compound  space group  case  functional  remark  result  experimental value
CoNi3Si8  C2/m  +1% biaxial strain in the (100) plane  vdW-DF-C09  -  calculated band-gap energy 0.00 eV  -
S (sulphur)  P3_221, #154  -  r²SCAN+D3(BJ)  -  volume 24.6 Å^3/atom  S (Fddd): volume = 26.15 Å³/atom (293 K, diffraction)
AlAsB2N2  Cm, #8  -  PW91  doubtful: it includes the strain energy of another functional's geometry  formation energy per atom -0.66 eV/atom  -
SiC (silicon carbide)  Pmm2, #25  +4.5% equibiaxial strain in (100)  GGA-PBEsol  -  calculated band-gap energy 0.00 eV  unstrained SiC (6H, P63mc): band gap = 2.86 eV (298 K, indirect)